Simulation summary

According to LDA, ordered ZrTa0.5Nb0.5Ge in Immm ((001) biaxial strain, ε = +3%) has a density of states N(E) averaged over approximately EF ± 0.2 eV of 0.509 states/eV per atom, a strain energy of 33.96 meV atom⁻¹ and a mean biaxial stress (tension positive) of 9.237 GPa.
According to PBEsol, CuAgPS4 in I-4 ((001) biaxial strain, ε = -3%) has a density of states N(E) averaged over approximately EF ± 0.2 eV of 0.855 states/eV per atom, a strain energy of 4.124 meV atom⁻¹ and a mean biaxial stress (tension positive) of -0.684 GPa.
At the HSEsol level, AlCa3N3 in P4/mmm shows a density of states N(E) averaged over approximately EF ± 0.2 eV of 0.133 states/eV per atom, a G_VRH of 39.22 GPa, a Young's modulus (Voigt–Reuss–Hill average) of 101.8 GPa, an elastic stiffness coefficient c11 of 152.1 GPa, an elastic stiffness coefficient c12 of 42.43 GPa and an elastic stiffness coefficient c13 of 52.78 GPa.
According to optB86b-vdW, elemental silver (Ag) in Fm-3m (under biaxial strain of +3% in the (111) plane, other dimensions fixed) has a density of states N(E) averaged over approximately EF ± 0.2 eV of 0.278 states/eV per atom, an avg. Fermi velocity vF of 13.92 10⁵ m/s, a Drude ħω_p (rms average over x, y and z) of 8.933 eV, an ωp (basal plane) of 8.896 eV, an unscreened plasma frequency along c of 9.008 eV and a direction-averaged resistivity scaling figure of merit (ρ0λ) of 8.770 10⁻¹⁶ Ω m². As measured, unstrained Ag (Fm-3m) has a plasma energy of 9.2 eV (Drude fit with constant interband permittivity), a plasma energy of 8.81 eV and a plasma energy of 9.02 eV (Drude fit to optical data).
At the PBEsol level, WNi3 in I4/mmm (at 5 GPa) shows a density of states N(E) averaged over approximately EF ± 0.2 eV of 0.662 states/eV per atom and an avg. Fermi velocity vF of 3.189 10⁵ m/s.
According to AM05, Co4CuFeSc2C2 in I4/mmm (at p = 4 GPa) has a density of states N(E) averaged over approximately EF ± 0.2 eV of 0.575 states/eV per atom.
At the PBEsol level, SnAl2Ni3 in P-3m1 shows a density of states N(E) averaged over approximately EF ± 0.2 eV of 0.320 states/eV per atom, a G_VRH of 49.47 GPa, a Young's modulus (Voigt–Reuss–Hill average) of 134.6 GPa, an elastic stiffness coefficient c11 of 262.0 GPa, an elastic stiffness coefficient c12 of 121.3 GPa and an elastic stiffness coefficient c13 of 117.0 GPa.
At the r2SCAN level, Zn2InMo in P4/mmm shows a density of states N(E) averaged over approximately EF ± 0.2 eV of 0.562 states/eV per atom, a Drude ħω_p (rms average over x, y and z) of 6.612 eV, an ωp (basal plane) of 7.186 eV, an unscreened plasma frequency along c of 5.279 eV, a direction-averaged resistivity scaling figure of merit (ρ0λ) of 8.796 10⁻¹⁶ Ω m² and an ab-plane ρ × λ of 7.745 10⁻¹⁶ Ω m².
According to PBEsol, ZnAgHf in P-6m2 has a density of states N(E) averaged over approximately EF ± 0.2 eV of 0.528 states/eV per atom and an avg. Fermi velocity vF of 4.982 10⁵ m/s.
At the rMS-RPBEl level, Au2IrMg3 in P4/mmm shows a density of states N(E) averaged over approximately EF ± 0.2 eV of 0.286 states/eV per atom.
At the PBEsol level, cubic perovskite CrBaO3 (remark: not the ground state) shows a density of states N(E) averaged over approximately EF ± 0.2 eV of 0.686 states/eV per atom, a spin polarisation near the Fermi level of 93.07 % and a largest atomic spin magnetic moment of 1.690 μB.
According to r2SCAN+D3(BJ), ordered Hf0.5Zr0.5SeTe in C2/m ((100) biaxial strain, ε = -1.6%) has a density of states N(E) averaged over approximately EF ± 0.2 eV of 0.123 states/eV per atom, a strain energy of 5.158 meV atom⁻¹ and a mean biaxial stress (tension positive) of -1.780 GPa.
According to r2SCAN, NiCu3 in I4/mmm has a density of states N(E) averaged over approximately EF ± 0.2 eV of 0.436 states/eV per atom, an avg. Fermi velocity vF of 5.753 10⁵ m/s, a Drude ħω_p (rms average over x, y and z) of 6.264 eV, an ωp (basal plane) of 6.099 eV, an unscreened plasma frequency along c of 6.582 eV and a direction-averaged resistivity scaling figure of merit (ρ0λ) of 8.196 10⁻¹⁶ Ω m².
At the revTPSS level, A15 V3Sb in Pm-3n shows a density of states N(E) averaged over approximately EF ± 0.2 eV of 0.612 states/eV per atom.
At the HSE06 level, InAl3NSb3 in R3m shows a density of states N(E) averaged over approximately EF ± 0.2 eV of 0.219 states/eV per atom.
At the r2SCAN level, Pd2VHfSi4 in P4/mmm shows a density of states N(E) averaged over approximately EF ± 0.2 eV of 0.494 states/eV per atom.
At the PBEsol level, Zn2OsY3 in P4/mmm shows a density of states N(E) averaged over approximately EF ± 0.2 eV of 0.816 states/eV per atom, a G_VRH of 39.33 GPa, a Young's modulus (Voigt–Reuss–Hill average) of 102.0 GPa, an elastic stiffness coefficient c11 of 135.8 GPa, an elastic stiffness coefficient c12 of 67.01 GPa and an elastic stiffness coefficient c13 of 63.87 GPa.
At the optB88-vdW level, In4NAs3 in Pmm2 shows a density of states N(E) averaged over approximately EF ± 0.2 eV of 0.048 states/eV per atom.
At the HISS level, Mn3Si in Pm-3m (on the lattice of Mn3Ge) shows a density of states N(E) averaged over approximately EF ± 0.2 eV of 0.439 states/eV per atom, a spin polarisation near the Fermi level of -47.61 % and a largest atomic spin magnetic moment of 4.540 μB. Experiment gives unstrained Mn3Si (Fm-3m) an ordered moment of 0.19 μB (single crystal, for Mn, single-crystal neutron diffraction).
According to r2SCAN-L, In4Pt in Pm-3m has a density of states N(E) averaged over approximately EF ± 0.2 eV of 0.600 states/eV per atom.
According to TM, L12 TaRh3 in Pm-3m has a density of states N(E) averaged over approximately EF ± 0.2 eV of 0.505 states/eV per atom and an avg. Fermi velocity vF of 5.338 10⁵ m/s.
At the LAK level, HfScMg in I4mm shows a density of states N(E) averaged over approximately EF ± 0.2 eV of 0.630 states/eV per atom and an avg. Fermi velocity vF of 3.452 10⁵ m/s.
According to HSE06, InNi4Sc in F-43m has a density of states N(E) averaged over approximately EF ± 0.2 eV of 0.519 states/eV per atom.
At the MS1 level, Al4Pt in I4/mmm (lattice fixed to that of CoAl4) shows a density of states N(E) averaged over approximately EF ± 0.2 eV of 0.309 states/eV per atom.